First-principles data

barium hydride chloride (space group P4/nmm); vdW-DF-cx; cell volume per atom: 22.4 Å³ per atom; vs measured: volume 23.32 Å³/atom (diffraction)
Ge2BrF3 (space group P-3m1); r2SCAN+rVV10; cell volume per atom: 18.5 Å³ per atom
RuNa2ONBr5 (space group Pmn21), without spin polarization; r2SCAN+rVV10; cell volume per atom: 25.6 Å³ per atom
Rh4BaSb12 (space group Im-3); r2SCAN meta-GGA; cell volume per atom: 24.6 Å³ per atom
Al3ZnCa2 (space group R-3m); GGA-PBEsol; cell volume per atom: 20.4 Å³ per atom
NiLaAs (space group P-6m2); GGA-PBE; cell volume per atom: 20.8 Å³ per atom
Al4Cr (space group Im-3m), without spin polarization; r2SCAN meta-GGA; cell volume per atom: 18.2 Å³ per atom
Zr2Ge2SbTe (space group P21/m); r2SCAN meta-GGA; cell volume per atom: 21.5 Å³ per atom
Ga2CuLi (space group Fm-3m); r2SCAN meta-GGA; cell volume per atom: 13.7 Å³ per atom
BiAc2Po (space group R-3m); r2SCAN meta-GGA; cell volume per atom: 40.8 Å³ per atom
LuMgCo2B8 (space group Amm2); r2SCAN meta-GGA; cell volume per atom: 8.8 Å³ per atom
Be2Nb3 (space group P4/mbm); GGA-PBE; cell volume per atom: 14.3 Å³ per atom
FeTlSe2 (space group C2/m); r2SCAN meta-GGA; cell volume per atom: 27.2 Å³ per atom; vs measured: volume 25.75 Å³/atom (diffraction)
LiHS (space group Ama2); r2SCAN meta-GGA; cell volume per atom: 15.7 Å³ per atom; vs measured: volume 15.90 Å³/atom (diffraction)
InPdLi2 (space group F-43m); DFT-LDA; cell volume per atom: 15.1 Å³ per atom
Ge3Te2Br2 (space group R-3m); r2SCAN+rVV10; cell volume per atom: 27.6 Å³ per atom